Computed values

Formula & Symmetry & System & Functional & Remark & Volume [Å³/atom] & measured \\
\hline
Hf4ZrS6Se4 & P3m1 & at 1 GPa & PET-OMat-S+D3(BJ) (machine-learned potential) & - & 22.1 & - \\
monoclinic Hf$_{4}$FeCuP$_{2}$ & Pm & +1% uniaxial strain along [001] & r²SCAN & - & 16.3 & - \\
monoclinic CH$_{7}$N$_{7}$O$_{4}$ & Pc & +1.5% biaxial strain in the (001) plane & PET-OMat-S+D3(BJ) (machine-learned potential) & - & 9.3 & unstrained CH7N7O4 (Pc): volume = 9.59 Å³/atom (293 K, diffraction) \\
La4PdO7 & C2/m & +1% uniaxial strain along [001] & HSE & - & 15.4 & unstrained La4PdO7 (C2/m): volume = 15.51 Å³/atom (diffraction) \\
tetragonal RbCd$_{4}$Bi$_{3}$ & P4/mmm & - & PBEsol+D3(BJ) & - & 29.6 & - \\
orthorhombic Ta$_{3}$Co$_{5}$ & Cmmm & - & r²SCAN & - & 12.9 & - \\
rhombohedral AcCd$_{2}$BiO$_{6}$ & R3 & -1.2% biaxial strain in the (0001) plane & GGA-PBEsol & - & 15.0 & - \\
tetragonal NpRh$_{2}$Ge$_{2}$ & I4/mmm & - & BEEF-vdW & doubtful: the cells may be in different spin or electronic states, so their differences needn't come from the stated change & 18.2 & - \\
C15 PuRh$_{2}$ & - & - & r²SCAN & - & 17.5 & volume = 17.49 Å³/atom (diffraction) \\
triclinic BaSbH & P1 & +3% biaxial strain in the (010) plane & GGA-PBEsol & - & 28.7 & - \\
tetragonal HfTe & I4$_{1}$md & - & CHGNet 0.3.0 (machine-learned potential) & doubtful: it relaxed to a cell whose proportions differ from the given one's by over 8% & 24.2 & - \\
monoclinic NaSeO$_{2}$F & P2$_{1}$/m & - & vdW-DF-cx & - & 15.7 & - \\
monoclinic Mg$_{6}$Zn$_{4}$Se$_{2}$TeS$_{7}$ & Pm & - & PET-OMat-S (machine-learned potential) & - & 23.6 & - \\
pyrite-type PdSe$_{2}$ & - & at 10 GPa & r²SCAN+SOC & - & 18.5 & PdSe2 (Pbca) at ambient pressure: volume = 21.20 Å³/atom (diffraction) \\
WMo2Co2 & I4mm & - & r²SCAN & - & 13.7 & - \\
orthorhombic C$_{6}$H$_{10}$N$_{2}$O$_{4}$ & Ibam & - & MACE-MPA-0+D3(BJ) (machine-learned potential) & - & 8.4 & volume = 8.17 Å³/atom (293 K, diffraction) \\